[optB88-vdW] alpha-Sb₂Te₃: elastic stiffness constant C33 = 28.6 GPa, elastic stiffness constant C44 = 19.4 GPa, elastic stiffness constant C66 = 25.3 GPa
[OFR2] XA-type CoFe₂Si: V/N = 11 Å3/atom
[PBE] Rb2Zn3(SeO3)4 in P21/c: lattice constant a = 14.343 Å, lattice constant b = 7.353 Å, lattice constant c = 15.239 Å, lattice parameter β = 95.19 deg
[rVV10] BiS₂Tl in R-3m: V/N = 28 Å3/atom; vs measured: volume = 26.59 Å³/atom (295 K, diffraction)